MoO₂Br₂ (No. 9), 2D sheet, 2 layers by vdW-DF2 => computed band gap 0.89 eV
alpha-CsPbI₃ (No. 221) by HSE06@PBE => computed band gap 1.78 eV
InH3O3 (P63/m) by DFT (PBEsol) => computed band gap 2.53 eV; vs experimental value: InH3O3 (Im-3): band gap = 5.17 eV
Sn₂GeSeTe₂ (No. 156), (11-20)-oriented surface, 6.5 Å film by HSE06@PBE => computed band gap 0.90 eV
Al₂Ga₂NAs₃ (No. 5) by DFT (r2SCAN) => computed band gap 0.73 eV
TaWSi₄ (No. 65) by DFT (r2SCAN) => computed band gap 0.00 eV
Ge₂SiC₃ (No. 8), (010)-oriented surface, 4.8 Å film by DFT (PBE) => computed band gap 0.00 eV
CdHgSSe (No. 156), (11-20)-oriented surface, 6.3 Å film by DFT-LDA => computed band gap 1.42 eV
ZrVC₂ (No. 166), (10-10)-oriented surface, 3.6 Å film by DFT (PBE) => computed band gap 0.00 eV
Fe₄Ni₃PdB₈ (No. 8) by DFT (PBE) => computed band gap 0.00 eV
Tl3SbS4 (I-43m) by GW (G0W0 from PBE) => computed band gap 2.29 eV
WSSe (R3m), sheet, 2 layers by rVV10 => computed band gap 0.92 eV; vs experimental value: WSSe (R3m): optical gap = 1.84 eV (film, 1 layer, photoluminescence band centre)